DFT results

crystal  space group  theory  remark  result  experiment
tetragonal Cr₅Nb₂O₁₈W₂  P4̄2₁m  r2SCAN+U  -  bulk modulus B0 232 GPa  -
monoclinic Cs₂Fe₂O₉PV  C2/m  r2SCAN+U  -  ρ 4.16 g/cm³; formation energy ΔEcp relative to the most competing phases 36 meV per atom  -
ReN  P-3m1  DFT (r2SCAN)  -  shear modulus μ 208 GPa; Young's modulus E 530 GPa  -
tetragonal Dy₂MgS₄  I4̄2d  hybrid DFT (HSE06)  4f levels left out  theoretical smallest direct gap 3.22 eV  -
monoclinic MgSe₄Y₂  C2/m  r2SCAN+rVV10  -  volume per atom 26.2 Å^3/atom  -
cubic N₂Si  Pa3̄  DFT (r2SCAN)  -  theoretical energy band gap 5.75 eV  -
tetragonal AlN₄TaTi  I4/mmm  DFT (r2SCAN)  -  E_f -1.24 eV per atom  -
trigonal Mn₉RuSn₂  P3̄m1  DFT (r2SCAN)  the magnetic order is undecided  magnetic moment 0.29 Bohr magnetons per atom  -
monoclinic F₂RuS  C2/m  r2SCAN+rVV10  -  E_f -1.45 eV per atom  -
monoclinic BaI₆MgNa₂  P2₁  DFT (r2SCAN)  without LO-TO splitting  highest optical phonon frequency at Γ 214 cm-1  -
orthorhombic Ta₂Te₅  Pmm2  r2SCAN+rVV10  -  E_f -0.35 eV per atom  -
VSiF7  Immm  r2SCAN+U+rVV10  -  E_f -3.10 eV per atom  -
TaV2C2  Fddd  DFT (r2SCAN)  -  ρ 9.07 g/cm³; formation energy ΔEcp relative to the most competing phases 76 meV per atom; atomisation energy per atom 7.09 eV per atom; density of states at the Fermi energy 0.57 per eV per atom  -
orthorhombic dimolybdenum nitride (Mo₂N)  Pmmn  DFT (r2SCAN)  -  volume per atom 11.9 Å^3/atom  Mo2N (I41/amd): volume = 11.76 Å³/atom (diffraction)
rhombohedral B₂Be₃O₆  R3̄c  DFT (r2SCAN)  -  E_f -2.48 eV per atom  B2Be3O6 (phase not stated): formation enthalpy = -3105 kJ/mol (298 K)
trigonal B₂MnO₈Si₂  P321  r2SCAN+U  -  shear modulus μ 43 GPa; Young's modulus E 117 GPa  -